Simulation summary

When TaRhP in Pnma is calculated with r2SCAN, the width of the hyperbolic range of photon energy is 0.00 eV, the chroma C* is 2, the lightness L* is 76.6, the redness a* is 1, the yellowness b* is 2 and the least plasma energy over polarisations is 3.08 eV. We ran r2SCAN+rVV10 on Sc3Pt2 in P-3m1 and found that its energy of formation is -1.13 eV per atom. We ran PBEsol on hexagonal Cr4ZnGaC2 in No. 187 and found that its volume is 10.7 Å³ per atom. When Lu3Sb5O12 in I-43m is calculated with r2SCAN, the electronic permittivity by r2SCAN is 4.74. When orthorhombic Cs2NaNbSe4 in No. 70 is calculated with r2SCAN+rVV10 with independent particles and HSE06's gap, at long wavelengths, the long-wave birefringence by independent particles is 0.012 and the long-wave refractive index by independent particles is 2.10. When pyrochlore cadmium pyrotantalate is calculated with HSE06, the net moment is 0.00 μB per atom. We ran r2SCAN, of the electrons alone, at long wavelengths on AcAlO3 in Pm-3m and found that its birefringence is 0.000 and its refractive index is 2.034. When inverse spinel nickel ferrite in No. 74 (temperature: 300) is calculated with Boltzmann equation in the hybrid HSE06, the mean width of the phonons, as a share of their frequency, at 300 K by the Boltzmann equation in HSE06 is 1.39 % and the share of the lattice thermal conductivity that is tunnelling between modes at 300 K by the Boltzmann equation in HSE06 is 1.80 %. We ran r2SCAN on a (10-17)-oriented surface of rhombohedral CaCu4P2 in No. 166 and found that its work function is 4.23 eV. When orthorhombic Ti2Ni3Cu3 in No. 25 is calculated with r2SCAN, the volume is 12.0 Å³ per atom. When monoclinic As2Se3 (arsenic triselenide) in No. 12 is calculated with HSE06, the computed band gap is 1.06 eV. Experiment gives As2Se3 (amorphous) an optical gap of 1.8 eV (300 K, optical absorption). We ran r2SCAN on thortveitite (scandium disilicate) and found that its lattice thermal conductivity along a at 300 K by the Boltzmann equation in r2SCAN is 9.67 W/(m K), its lattice thermal conductivity along b at 300 K by the Boltzmann equation in r2SCAN is 8.82 W/(m K), its lattice thermal conductivity along c at 300 K by the Boltzmann equation in r2SCAN is 10.89 W/(m K), its free path beyond which half of the heat is carried at 300 K by the Boltzmann equation in r2SCAN is 38.0 nm, its mean lattice thermal conductivity with one isotope of each element at 300 K by the Boltzmann equation in r2SCAN is 9.80 W/(m K) and its share of the heat-carrying phonons' scattering that is by four-phonon collisions at 300 K by the Boltzmann equation in r2SCAN is 15.3 %. As measured, Sc2Si2O7 (C2/m) has a thermal conductivity of 9.3 W/(m K) (polycrystal, 295 K, steady-state thermoreflectance). When stannite Cu2CdSiTe4 is calculated with r2SCAN+rVV10, the lattice thermal conductivity along a at 300 K by the Boltzmann equation in r2SCAN is 5.43 W/(m K), the lattice thermal conductivity along b at 300 K by the Boltzmann equation in r2SCAN is 5.43 W/(m K), the lattice thermal conductivity along c at 300 K by the Boltzmann equation in r2SCAN is 4.28 W/(m K), the free path beyond which half of the heat is carried at 300 K by the Boltzmann equation in r2SCAN is 121.6 nm, the mean lattice thermal conductivity with one isotope of each element at 300 K by the Boltzmann equation in r2SCAN is 5.12 W/(m K) and the share of the heat-carrying phonons' scattering that is by four-phonon collisions at 300 K by the Boltzmann equation in r2SCAN is 17.3 %. We ran r2SCAN+rVV10 with independent particles and HSE06's gap, at long wavelengths on orthorhombic BiScSe3 in No. 62 (gap: HSE06, wavelength: 589, thickness: 500) and found that its long-wave refractive index by independent particles is 3.153 and its long-wave birefringence by independent particles is 0.176. We ran r2SCAN on the (110) surface of ZrSnO4 in Cmmm and found that its surface energy is 1.37 J/m². When Y2Mn5Co12 in R-3m is calculated with r2SCAN, the net moment is 1.90 μB per atom. When tetragonal Na2HgO2 in No. 139 is calculated with r2SCAN+rVV10, the energy of formation is -1.23 eV per atom. We ran LDA on orthorhombic TaNb2Au in No. 65 and found that its energy of formation is -0.12 eV per atom. When galena (lead sulfide) in No. 225 is calculated with r2SCAN, the bulk modulus is 58 GPa. Experiment gives it a bulk modulus of 52.8 GPa. When monoclinic Co5Ga in No. 12 is calculated with r2SCAN, the computed band gap is 0.00 eV. We ran HSE06 on monoclinic Y5CuS4 in No. 12 and found that its computed band gap is 0.00 eV. When a (100)-oriented surface of tetragonal Ti5SiSb2 in No. 140 is calculated with r2SCAN, the work function is 4.21 eV. When Mg3Se2S in P-3m1 is calculated with r2SCAN, the density is 3.73 g/cm³, the energy above competing phases is 19 meV/atom and the cohesive energy is 3.71 eV/atom. We ran r2SCAN+rVV10 on YAsS in Pnma and found that its volume is 20.6 Å³ per atom.